Simulation summary

When RuSrKO4 (P4/nmm) is calculated with a learned potential, which relaxed it where DFT didn't, the MLIP-relaxed volume is 13.87 A^3/atom, the formation energy ΔEf predicted by a machine-learned interatomic potential (MLIP) for its own relaxed structure is -1.869 eV/atom and the ML-predicted energy above hull at the ML-relaxed geometry is 3 meV atom⁻¹.
When IrLiO3 (C2/c) is calculated with r²SCAN, the average volume per atom is 11.6 A^3/atom.
We ran HSEsol on SnNa2S3 (C2/m) and found that its computed band gap Eg is 2.63 eV.
We ran PBE on Hf5Mg2O12 (P-1) and found that its heat of formation is -3.27 eV/atom.
In the lab, InPtDy (P-62m) shows a volume of 21.29 Å³/atom (diffraction). We ran PBE on InPtDy (P-62m) and found that its average volume per atom is 22.0 A^3/atom.
We ran r2SCAN+rVV10 on KYO2 (R-3m) and found that its average volume per atom is 15.8 A^3/atom.
Measurements on SrSnO3 (Pnma) find a volume of 13.07 Å³/atom (diffraction). When cubic perovskite strontium stannate is calculated with r2SCANh, the average volume per atom is 13.3 A^3/atom.
We ran r2SCAN+rVV10 on PdGeF6 (R-3) and found that its reaction energy for F2 evolution is 4.95 eV per molecule and its first-step weight loss due to F2 release is 13.0 %.
We ran r²SCAN on Cu2La2CaO6 (I4/mmm) and found that its computed direct band gap is 1.17 eV.
We ran r²SCAN on ScTl3F6 (C2/m) (no spin) and found that its mass per unit volume is 6.88 g/cm³ and its E_coh per atom is 4.41 eV/atom.
When Mn2KAsS (Cmcm) (element: Mn) is calculated with r2SCAN+U+V (U and V by linear response), the r2SCAN+U+V max. site moment is 4.31 Bohr magnetons.
When ScAuIn (P-62m) is calculated with r²SCAN, the B0 is 104 GPa.